First-principles data

NiB in P63/mmc, +3% biaxial strain in the (0001) plane | WC | density of states within about 0.2 eV of the Fermi level 0.558 states/eV per atom | mean Fermi velocity 3.689 10⁵ m/s
Fe6GeSi in P4/mmm, +2% biaxial strain in the (001) plane, other dimensions held | DFT (r2SCAN) | density of states within about 0.2 eV of the Fermi level 0.398 states/eV per atom | spin polarisation near the Fermi level 2.22 % | largest spin moment on one atom 2.743 μB
CrMnSe2 in Imm2, on the lattice of CrMnTe2 | DFT-PBE | density of states within about 0.2 eV of the Fermi level 0.648 states/eV per atom | spin polarisation near the Fermi level 20.59 % | largest spin moment on one atom 4.295 μB
YZn5 in #191 | DFT-PBE | density of states within about 0.2 eV of the Fermi level 0.321 states/eV per atom
mercuric telluride in #194 | optB88-vdW | density of states within about 0.2 eV of the Fermi level 0.407 states/eV per atom | mean Fermi velocity 5.771 10⁵ m/s | shear modulus (Hill average) 9.03 GPa | Young's modulus (Hill average) 25.63 GPa | energy relative to the wurtzite structure 84.28 meV/atom | transverse speed of sound in a polycrystal 0.986 km/s [experiment: HgTe (F-43m): shear modulus 14.7 GPa, Young's modulus 39.4 GPa (290 K, Hill average from single-crystal stiffnesses)]
body-centered tetragonal indium | DFT-PBE | density of states within about 0.2 eV of the Fermi level 0.458 states/eV per atom | mean Fermi velocity 14.41 10⁵ m/s
AlBa4Sn3 in #25 | revTPSS | density of states within about 0.2 eV of the Fermi level 0.605 states/eV per atom
AlC2Cr4Sn in #187, +2.4% biaxial (0001) strain at constant perpendicular cell length | PBE+D2 | density of states within about 0.2 eV of the Fermi level 0.871 states/eV per atom | spin polarisation near the Fermi level 14.63 % | largest spin moment on one atom 0.707 μB
ReW3 in #166 | vdW-DF-C09 | density of states within about 0.2 eV of the Fermi level 0.706 states/eV per atom | mean Fermi velocity 6.652 10⁵ m/s
CNb2Si in #59 | LAK | density of states within about 0.2 eV of the Fermi level 0.489 states/eV per atom
AlNTi2 in #194, (0001) biaxial strain, ε = -1.6% | DFT (r2SCAN) | density of states within about 0.2 eV of the Fermi level 0.447 states/eV per atom
As2PbSi in #160 | r2SCAN+rVV10 | density of states within about 0.2 eV of the Fermi level 0.094 states/eV per atom